DFT results

rSCAN predicts that a Pb₆Se₅Te(101̄0) slab (P3̄m1, #164) (11.3 Å thin film) (remark: doubtful: it includes the strain energy of another functional's geometry) has a surface energy of 0.40 J m-2.

MACE-MPA-0 (machine-learned potential) gives a neutral Ni vacancy defect (VNi) (next to 2 Fe, 8 Ni and 2 Pt) in FePt₃Ni₁₂ (I4/mmm, #139) (32-atom simulation cell, with respect to the elemental phases) an E_form of 1.49 eV.

MACE-MPA-0 (machine-learned potential) predicts that TaNb₂Ge₆ (C222, #21) has a lowest zone-center optical phonon frequency (negative if imaginary) of 106.2 1/cm.

GGA-PBEsol predicts that Se-site P (P_Se) (site 3 of 4) in a sheet of VPtSe₄ (12.5% P substitution) has a WF of 4.78 eV.

MACE-MPA-0 (machine-learned potential) predicts that FeCoPd₂As₂ (P4̄m2, #115) has an elastic stiffness constant C44 of 21.26 GPa, a ν (Hill average) of 0.397, a longitudinal acoustic velocity (polycrystalline average) of 4.812 km/s, a transverse wave speed cT in a polycrystalline solid of 1.986 km/s and a Debye characteristic temperature from elastic data of 277.6 K.

SCAN+rVV10 gives Cd₅Sn₃S₈ (Pmm2, #25) (remark: doubtful: it includes the strain energy of another functional's geometry) an E_f of -0.59 eV atom⁻¹.

HSEsol predicts that a neutral Se interstitial in Ge4SSe3 (Pm) (32-atom cell) has a calculated largest eigenvalue gap in the neighborhood of the Fermi level of 1.296 eV and a calculated E_LUMO − E_HOMO of 1.296 eV. As measured, GeS0.25Se0.75 (alloy, Pnma) has a band gap of 1.27 eV (nanostructure, diffuse reflectance).

r2SCAN+SOC gives a Pt₂Au(0001) slab (P3̄m1, #164) (13.9 Å thin film) a density of states N(E) averaged over approximately EF ± 0.2 eV of 0.946 states/eV per atom.

HSE predicts that NaAlSe₂ (I4/mcm, #140) has an E_f of -1.16 eV atom⁻¹.

HSE gives Zr substituting for Hf (site 3 of 3) in Hf3Ti3C2N4 (P3m1) (1 in 12) a density of states N(E) averaged over approximately EF ± 0.4 eV of 0.259 states/eV per atom.

r²SCAN predicts that neutral antisite Mn on the Te sublattice (MnTe) (6-fold site) in BaCaMnTe₃ (Cmcm, #63) (36-atom simulation cell, with respect to the elemental phases) (remark: not the ground state) has an E_form of 5.74 eV.

HSE predicts that Li₄Mg₂SiGe (Cmm2, #35) has a calculated largest eigenvalue gap in the neighborhood of the Fermi level of 0.392 eV and a calculated E_LUMO − E_HOMO of 0.392 eV.

r2SCAN+rVV10 predicts that neutral antisite Ni on the Ti sublattice (NiTi) in TiRh₂Ni (P4/mmm, #123) (32-atom simulation cell, with respect to the elemental phases) has an E_form of 3.14 eV.

HSE gives the (100) surface of GaAlAsSb (Pmm2) (14.6 Å film) an average distance from each atom to its closest neighbor of 2.523 Å, a vertical distance between the film's topmost and bottommost nuclei of 13.34 Å and a shortest interatomic contact of 2.432 Å.

AM05 gives a neutral Ge interstitial in BaMg4Ge2Si (P4/mmm) (32-atom cell) a density of states N(E) averaged over approximately EF ± 0.4 eV of 0.239 states/eV per atom.

r²SCAN gives YIr₄Ge₆ (I4̄2m, #121) a density of states N(E) averaged over approximately EF ± 0.4 eV of 0.274 states/eV per atom.

HSE predicts that a stannite Cu₂FeSnS₄(100) slab (13.5 Å thin film) (remark: not the ground state; doubtful) has an EA of 5.47 eV.

HSEsol gives a (11-20) film of Sc₂InS (~9 Å thick, indexed on the ordered crystal's axes, outermost S replaced by O) a WF of 2.95 eV.

MACE-MPA-0+D3(BJ) (machine-learned potential) gives ScSb5Se3Te6 (Cm) an E_f of -0.40 eV atom⁻¹.

r²SCAN predicts that a neutral H interstitial in BaCuSi (P4/nmm) (24-atom cell, from the pure elements) has an E_form of -0.37 eV.

r2SCANh predicts that vanadium-site Fe (Fe_V) in VP₂O₇ (C2/c, #15) (substituted fraction x = 1/4) (remark: doubtful) has a calculated largest eigenvalue gap in the neighborhood of the Fermi level of 1.152 eV.

mBEEF gives a neutral Cd-on-Te antisite in Cd3S2Te (P3m1) (24-atom cell) (remark: doubtful) a total spin moment ms of the cell of 0.222 Bohr magnetons and a largest single-site spin moment (m_max) of 0.017 Bohr magnetons.

r2SCAN+SOC gives PtPdZn4 (C2/m) (remark: doubtful: it includes the strain energy of another functional's geometry) an E_f of -0.43 eV atom⁻¹.

r2SCAN+rVV10 predicts that a Mn₅FeCo₆(010) slab (Cmmm, #65) (6.0 Å thin film) (remark: doubtful: it includes the strain energy of another functional's geometry) has a surface energy of 2.70 J m-2.

HSE predicts that a Mn₃Co₄Ga(100) slab (I4/mmm, #139) (7.9 Å thin film) has a magnetic moment per atom of 2.25 Bohr magnetons per atom.

HSE06+D3(BJ) predicts that Se-site As (As_Se) (site 6 of 8) in TiVSn₂Se₈ (P1, #1) (substituted fraction x = 1/16) (remark: doubtful: it includes the strain energy of another functional's geometry) has an energy of substitution of 1.21 eV.

HSE gives Fe₃Pt₂Ni (P4/mmm, #123) a density of states N(E) averaged over approximately EF ± 0.2 eV of 0.466 states/eV per atom, a spin polarization near the Fermi level of -56.06 % and a largest single-site spin moment (m_max) of 3.418 Bohr magnetons.

DFT-LDA predicts that a HfNbAg(100) slab (P4/nmm, #129) (8.5 Å thin film) has a density of states N(E) averaged over approximately EF ± 0.2 eV of 0.867 states/eV per atom.

PET-OMat-S (machine-learned potential) gives Cr₃CN (Cmcm, #63) an E_f of -0.33 eV atom⁻¹.

HSE gives Al-site Sn (SnAl) (site 1 of 2) in In₂AlAs₃ (Pm, #6) (substituted fraction x = 1/4) (remark: doubtful: it includes the strain energy of another functional's geometry) an energy of substitution of 1.77 eV.

HSEsol+SOC gives a (100) film of CaZn₂AlSi (thickness ≈ 12 Å, indexed as {100} in the underlying tetragonal cell, Ba substituted for the outermost Ca) a calculated VBM–CBM gap of 0.00 eV.

EAM (force field) gives a TaW₂Mo₄(110) slab (I4mm, #107) (11.1 Å thin film) a surface energy of 2.25 J m-2.